Calculated properties

| Compound | Space group | Case | Method | Remark | Result | lab value |
|---|---|---|---|---|---|---|
| Mg2Ta2O7 | Fd-3m | - | DFT-r2SCAN | - | isotropic Poisson ratio (VRH) 0.241; polycrystalline longitudinal sound velocity 6.540 km/s; polycrystalline shear wave velocity 3.822 km/s; Debye temperature ΘD from the average sound velocity 550.8 K | - |
| CdSnZn₂O₄ | No. 10 | - | DFT-PBEsol | - | formation energy per atom -1.08 eV atom⁻¹ | - |
| Ti₂TaMo₅ | No. 123 | - | DFT-r2SCAN | - | calculated energy gap 0.00 eV | - |
| Li7TaO6 | R3 | +1% biaxial strain in the (10-10) plane | PET-MAD-S 1.6+D3(BJ) (machine-learned potential) | - | mean atomic volume 9.1 Å3/atom | - |
| VW4Ge3 | I4/mcm | +1.5% biaxial strain in the (001) plane, other dimensions held | DFT-r2SCAN | - | mean nearest-neighbour distance 2.576 Å; shortest V nearest-neighbour distance 2.445 Å; largest V–ligand distance in the first coordination shell 2.601 Å | - |
| C | No. 12 | - | vdW-DF2 | - | mean atomic volume 6.6 Å3/atom | C (Fd-3m): volume 5.67 Å³/atom (313 K, diffraction) |
| tetragonal BiOBr | P4/nmm | - | HSE06+D3 | - | length of lattice vector a 3.897 Å; unit-cell parameter c 8.498 Å; D_calc 7.847 g/cm^3; mean nearest-neighbour distance 2.599 Å; shortest O nearest-neighbour distance 2.313 Å; largest O–ligand distance in the first coordination shell 2.313 Å | a = 3.926, c = 8.103 Å (PbFCl type, 298 K), density 8.082 g/cm³ (tetragonal, E0_1 type) |
| PtPd₅As | No. 123 | - | MACE-MPA-0 (machine-learned potential) | - | mean atomic volume 16.0 Å3/atom | - |
| Mo | - | uniaxial [001] strain of -2.4% | r2SCAN+rVV10 | - | near-Fermi-level density of states (DOS, window half-width ≈ 0.2 eV) 0.572 states/eV per atom; Fermi-surface average of vF 8.441 10⁵ m/s; strain energy per atom 13.12 meV per atom; uniaxial stress (+ tensile, − compressive) -11.17 GPa | - |
| SiC | P-4m2 | - | DFT-HSE06 | - | near-Fermi-level density of states (DOS, window half-width ≈ 0.2 eV) 0.183 states/eV per atom | - |
| AgHf2N3 | P-3m1 | on the lattice of NaHf2N3 | DD-PBE0 | - | calculated energy gap 2.54 eV | - |
| CuAgAl₂Te₄ | No. 1 | - | PET-MAD-S 1.6 (machine-learned potential) | - | mean atomic volume 29.2 Å3/atom | - |
| FeCoPt₂Ni₄ | No. 115 | - | DFT-r2SCAN | - | near-Fermi-level density of states (DOS, window half-width ≈ 0.4 eV) 0.837 states/eV per atom; electron spin polarization in an energy window around EF -65.92 %; max. atomic spin moment ms 3.231 μB | - |
| Fe₃InSn₂ | No. 191 | - | MACE-MPA-0 (machine-learned potential) | not the ground state | GH 45.21 GPa; Young's modulus (Voigt–Reuss–Hill average) 116.6 GPa; second-order elastic constant C11 160.9 GPa; second-order elastic constant C12 79.34 GPa; second-order elastic constant C13 45.16 GPa; second-order elastic constant C33 171.5 GPa | - |
| TlIF₆ | No. 166 | in the CsIF₆ lattice | DFT (LDA) | - | CBM effective mass 1.28 mₑ | - |
| CuRu4Ni3 | P2/m | - | DFT-PBEsol | - | frequency of the lowest Γ-point optical mode (negative values denote imaginary frequencies) 92.70 cm-1 | - |
| Ga4Al2As3Sb3 | P3m1 | - | MACE-MPA-0 (machine-learned potential) | - | GH 25.90 GPa; Young's modulus (Voigt–Reuss–Hill average) 66.85 GPa; second-order elastic constant C11 93.75 GPa; second-order elastic constant C12 35.08 GPa; second-order elastic constant C13 29.08 GPa; second-order elastic constant C33 104.9 GPa | - |
| TiV₂Mo | No. 225 | - | LAK | - | calculated energy gap 0.00 eV | - |
| MgAg₂SnTe₃Se | No. 8 | Cm ordered phase, 50% dissimilar pairs | DFT-r2SCAN | - | calculated energy gap 0.32 eV | - |
| CaSn₂Se₃ | No. 164 | - | rSCAN | - | mean atomic volume 27.3 Å3/atom | - |
| Rh₃ReAs₄ | No. 6 | +2% biaxial strain parallel to (001) | DFT-r2SCAN | - | mean atomic volume 16.0 Å3/atom | - |
| brannerite-type ZnV₂O₆ | No. 12 | - | mBJ | - | directionally averaged hole effective mass (harmonic mean) 1.506 mₑ | - |
| Pu₃Ga | No. 99 | - | PET-OMat-S (machine-learned potential) | - | second-order elastic constant C44 49.84 GPa; maximum zone-centre vibrational frequency of the computational cell 173.3 cm-1; isotropic Poisson ratio (VRH) 0.222; polycrystalline longitudinal sound velocity 2.479 km/s; polycrystalline shear wave velocity 1.482 km/s; Debye temperature ΘD from the average sound velocity 177.1 K | - |
| PbSnO3 | I4/mcm | - | DFT-r2SCAN | - | mean atomic volume 13.5 Å3/atom | PbSnO3 (Fd-3m): volume 15.39 Å³/atom (diffraction) |